Simulation summary

TPSS run on C5Si3Ti2 (P3m1), +0.8% uniaxial strain parallel to [1-100] finished: calculated E_g = 1.1 eV
LAK run on CNbSiTi (R3m) finished: calculated E_g = 0.0 eV
revPBE run on GeHf5N8 (Pm) finished: calculated E_g = 1.4 eV
GGA-PBEsol run on Al3N2P (P3m1) finished: calculated E_g = 0.0 eV
HSE06@PBE run on Ga8S2Se3Te3 (P3m1) finished: calculated E_g = 0.8 eV
SCAN run on YGaAl6N8 (C2/m) finished: calculated E_g = 3.3 eV
GW (G₀W₀@PBE) run on SSeZr (P3m1) finished: calculated E_g = 1.0 eV; vs expt.: SSeZr (alloy, P-3m1): band gap = 1.32 eV (optical absorption)
HSE03 run on ordered Ga0.6Al0.4P (R3m) finished: calculated E_g = 2.1 eV
r²SCAN run on In2Se4Zn (Aem2) finished: calculated E_g = 1.4 eV; vs expt.: In2Se4Zn (defect chalcopyrite, I-4): band gap = 1.82 eV (298 K)
SCAN run on CrI2 (P21), +3% biaxial strain in the (010) plane finished: calculated E_g = 1.0 eV
revPBE run on MnS4V (Cmmm) finished: calculated E_g = 0.0 eV
HSE06@PBE run on H6Mg2Os (Fm-3m), ε_biax = -1% in the (111) plane finished: calculated E_g = 4.6 eV
GW (G₀W₀@PBE) run on GaO4V (Cmmm) finished: calculated E_g = 1.6 eV
HSE06@PBE run on C6GeSi5 (P3m1), constrained to the SnSi5C6 lattice finished: calculated E_g = 2.6 eV
DFT-LDA run on B2Mo3P2W3 (Amm2), ε_biax = +2% in the (001) plane finished: calculated E_g = 0.0 eV
PBE0 run on ordered Si0.5Sn0.5 (Pmma) finished: calculated E_g = 0.3 eV
HSE06@PBE run on ordered Hf0.5Zr0.5O2 (Pc), ε_biax = +2% in the (100) plane finished: calculated E_g = 5.7 eV
DFT-LDA run on MoO8ReW2, freestanding sheet finished: calculated E_g = 0.0 eV
GGA-PBEsol run on ordered AlP0.6As0.4 (I-4m2) finished: calculated E_g = 1.3 eV
GGA-PBE run on Hf3LaLiO9Sr (P3m1) (remark: doubtful) finished: calculated E_g = 3.5 eV
GGA-PBEsol run on AgAlCu2 (R-3m), under an applied pressure of 16 GPa finished: calculated E_g = 0.0 eV
GGA-PBEsol run on GeSe, freestanding sheet, strained -1% along both in-plane axes finished: calculated E_g = 0.7 eV
DFT-LDA run on Ba2GeSe4Sn, freestanding sheet, constrained to the Ba2SnGeS4 lattice (remark: doubtful: the gap is so narrow that the bands may be crossed or inverted) finished: calculated E_g = 0.1 eV
rev-vdW-DF2 run on ordered Ga0.125Al0.875N (Pmm2), +0.5% uniaxial strain parallel to [001] finished: calculated E_g = 3.2 eV
HSE06@PBE run on AsLi3Te4 (I-42m) finished: calculated E_g = 1.1 eV
GLLB-SC run on orthorhombic BaO3Ti, +4.5% uniaxial deformation along [100], cell otherwise fixed finished: calculated E_g = 4.3 eV; vs expt.: unstrained BaO3Ti (perovskite, P4mm): band gap = 3.3 eV (approximate)
HSE06@PBE run on RbLuSe2 (R-3m) finished: calculated E_g = 2.9 eV
DFT-LDA run on C2SiTi (P3m1), ε_biax = +2% in the (0001) plane finished: calculated E_g = 1.1 eV
HSE run on Ga2AlAsSb2 (P3m1) finished: calculated E_g = 0.9 eV
HSE run on Ge2ZrTiO6 (I4mm) finished: calculated E_g = 2.5 eV
GGA-PBEsol run on O3SrTi (P6_3/mmc), +1% uniaxial strain parallel to [1-100] finished: calculated E_g = 1.9 eV; vs expt.: unstrained O3SrTi (perovskite, Pm-3m): band gap = 3.26 eV
HSE run on FeNa2O4 (Cmcm), ε_biax = -0.8% in the (001) plane finished: calculated E_g = 2.9 eV